Calculated properties

Th2N2Te (space group I4/mmm); r2SCAN+rVV10; mean atomic volume: 22 Å³/atom [expt.: volume = 21.81 Å³/atom (diffraction)]
RbAg5Se3 (space group P4/nbm); r2SCANh; total magnetic moment per atom: 0.0 μB/atom
Sb2O2Se (space group I4/mmm); r2SCAN+rVV10; total magnetic moment per atom: 0.0 μB/atom
ZrBe2(11-22) surface (space group P6/mmm); r2SCAN; specific surface energy: 2.1 J m-2